| compound | space group | system | lab value | functional | result |
|---|---|---|---|---|---|
| cubic PbCa$_{3}$ | Pm-3m, #221 | -1.6% uniaxial strain along [001] | - | PBEsol | mass per unit volume 4.402 g/cm3; mean nearest-neighbour distance 3.510 Å; distance from lead to the closest atom in its first coordination shell 3.510 Å; d$_{max}$ from Pb to its first coordination shell 3.546 Å; avg. transverse strain ε$_{T}$ 0.440 % |
| cubic TiCo | Pm-3m, #221 | - | a = 2.991 Å | PBEsol | mass per unit volume 6.960 g/cm3; mean nearest-neighbour distance 2.548 Å; a 2.943 Å; mean Ti-site bond distance (CN = 8) 2.548 Å |